DFT results

When NaAu₂ in Fd3̄m is calculated with PET-MAD-S 1.6 (machine-learned potential), the mean atomic volume is 20.3 Å³/atom. Experimentally, it has a volume of 20.16 Å³/atom (diffraction).
When Cs₂PbSnCl₆ in P4/m is calculated with PBEsol, the ΔH_f is -1.53 eV/atom.
When TiNbO₄ in I4̄m2 (ε_[110] = +1.6%, uniaxial) is calculated with TPSS, the mean density of states in a window of roughly ±0.2 eV centred on E_F is 0.516 states/eV per atom, the spin polarization near E_F is 72.86 % and the largest single-site spin moment (m_max) is 0.471 Bohr magnetons.
We ran PBE on TiNbCSi in R3m (at 10 GPa) and found that its mean density of states in a window of roughly ±0.2 eV centred on E_F is 0.581 states/eV per atom and its Fermi velocity averaged over the Fermi surface is 4.241 10⁵ m/s.
We ran r2SCAN on InGa₃As₄ in Amm2 (biaxial ε_∥ = +1.5%, (001) plane) and found that its mean atomic volume is 24.5 Å³/atom.
We ran r2SCAN on MgZn3F8 in Immm and found that its cell parameter a is 6.224 Å, its length of lattice vector b is 6.621 Å, its lattice parameter c is 6.628 Å, its crystal density is 4.529 g/cm^3 and its mean NN distance is 1.997 Å.
When BaSrZr₂O₆ in Amm2 is calculated with PBE, the ΔH_f is -3.29 eV/atom.
We ran PET-OMat-S (machine-learned potential) on In₆PAs₂Sb₃ in P3m1 (remark: without LO-TO splitting) and found that its maximum zone-center phonon frequency (no LO-TO splitting) is 281 1/cm.